zinc-blende InP in F-43m (-1.5% biaxial strain in the (001) plane) was studied in SevenNet-0 (machine-learned potential), where its average volume per atom equals 26 Å³ per atom. Experimentally, unstrained InP (F-43m) has a volume of 25.27 Å³/atom (diffraction).

Nb2CuAl in Pmmm (+1% biaxial strain in the (001) plane) was studied in DFT-PBEsol, where its average volume per atom equals 16 Å³ per atom.

Within SevenNet-l3i5 (machine-learned potential), Sr2ZrRuO6 in P4/mmm, #123 (uniaxial strain ∥ [001]: -1.5%) is found to have an average volume per atom of 14 Å³ per atom.

Hf3Ag in Pm-3m, #221 was studied in DFT-PBEsol, where its average volume per atom equals 20 Å³ per atom.

CsLaCl4 in R-3m, #166 (at 4.5 GPa) was studied in WC, where its average volume per atom equals 29 Å³ per atom.

Within DFT-PBE, palladium ditelluride in P-3m1, #164 is found to have an average volume per atom of 25 Å³ per atom. In the lab, it shows a volume of 23.90 Å³/atom (113 K, diffraction).

Within PBE+D3(BJ), TiPtSSe3 in P3m1, #156 is found to have an average volume per atom of 20 Å³ per atom.

strontium titanate in Amm2, #38 (uniaxial strain ∥ [100]: +0.8%) was studied in rigid-ion Morse (force field), where its average volume per atom equals 12 Å³ per atom. Experimentally, unstrained SrTiO3 (Pm-3m) has a volume of 11.91 Å³/atom (diffraction).